First-principles data

B2K2O6Ti (R-3m, rhombohedral) was studied in r²SCAN, where its bulk modulus equals 90 GPa.
Within r2SCAN+rVV10, I2Te2Th (C2/m, monoclinic) is found to have a volume of 40.1 Å³ per atom. When it is measured, the volume is 39.44 Å³/atom (diffraction).
Cl3H4P (P-1, triclinic) was studied in r2SCAN+D4, where its formation energy equals -0.47 eV per atom.
NOTe2Th2 (Immm, orthorhombic) was studied in r2SCAN+rVV10, where its net magnetic moment equals 0.00 μB per atom.
Ca8F48TiZr7 (Fm-3m, cubic) was studied in PBE0, where its net magnetic moment equals 0.00 μB per atom.
Mn3Fe3Si2P (P-62m) was studied in GGA-PBE, where its density equals 6.57 g/cm³, its energy above competing phases equals 4 meV/atom, its cohesive energy equals 4.79 eV/atom and its states at Fermi level equals 0.50 per eV per atom.
Within r²SCAN, Hf3Ni2Si3 (Cmcm) is found to have a density of 10.16 g/cm³, an energy above competing phases of -6 meV/atom, a cohesive energy of 6.20 eV/atom and a states at Fermi level of 0.40 per eV per atom. In experiments on it, the density is 9.97 g/cm³ (orthorhombic, X-ray density, X-ray diffraction).
AlCuSSe (Pnma, orthorhombic) was studied in GGA-PBE, where its density equals 3.57 g/cm³, its energy above competing phases equals 40 meV/atom and its cohesive energy equals 3.84 eV/atom.
ClEu4HN2 (R-3m, rhombohedral) was studied in r²SCAN, where its density equals 7.31 g/cm³, its energy above competing phases equals 2 meV/atom, its cohesive energy equals 4.10 eV/atom and its states at Fermi level equals 0.70 per eV per atom.
Tl2Ca4O5 (P-3m1) was studied in HSE, where its theoretical least direct gap equals 2.69 eV.
Cl3MoO (P4_2nm, tetragonal) was studied in r2SCAN+rVV10, where its density equals 3.26 g/cm³, its energy above competing phases equals -34 meV/atom and its cohesive energy equals 4.01 eV/atom. In experiments on Cl3MoO (monoclinic, P21/c), the density is 3.151 g/cm³ (single crystal, X-ray density, X-ray diffraction).
Within evGW0 from r2SCAN, alpha-N4Si3 is found to have a least direct gap by evGW0 of 7.28 eV. Experiment gives it an optical gap of 5.6 eV (powder, diffuse reflectance edge).
AgCs2NbSe4 (Fddd, orthorhombic) was studied in r2SCAN+rVV10, where its volume equals 34.5 Å³ per atom. Measurements on it find a volume of 34.89 Å³/atom (diffraction).
Within r²SCAN, AsLuS (P4/nmm, tetragonal) is found to have a volume of 19.6 Å³ per atom.
Within r2SCAN+rVV10, Cd13Sb10 (P-1, triclinic) is found to have a bulk modulus of 50 GPa.
Within HSE, Li5NbNi2O8 (P2, monoclinic) is found to have a formation energy of -1.97 eV per atom.
Within GGA-PBE, PrRh2Si2 (I4/mmm, tetragonal) (remark: 4f levels left out) is found to have a theoretical band gap of 0.00 eV. Experimentally, it has a band gap of 0 eV (a metal, no gap).
BBeNi (F-43m, cubic) was studied in GGA-PBE, where its net magnetic moment equals 0.00 μB per atom.
Within HSE, Ba2Fe2O5 (I-42m, tetragonal) is found to have a theoretical least direct gap of 3.20 eV.
Within PBE0, shortite C3Ca2Na2O9 is found to have a volume of 12.2 Å³ per atom. In the lab, it shows a volume of 12.26 Å³/atom (293 K, diffraction).
Within r²SCAN, Cd2Rb5Tl11 (Amm2, orthorhombic) is found to have a formation energy of -0.16 eV per atom.
Within r²SCAN, MgMn3C4 (P-43m) is found to have a largest atomic moment of 2.21 μB, a magnetisation of 0.81 T, a size of the spin polarisation at Fermi level of 27 % and a lead of parallel spins over the best other order of 123 meV per magnetic atom.
Within r2SCAN+D4, Bi3IrRh2Zr3 (Imm2, orthorhombic) is found to have a volume of 21.9 Å³ per atom.
Within r²SCAN, Li4O8Ti3 (C2, monoclinic) is found to have a formation energy of -2.92 eV per atom.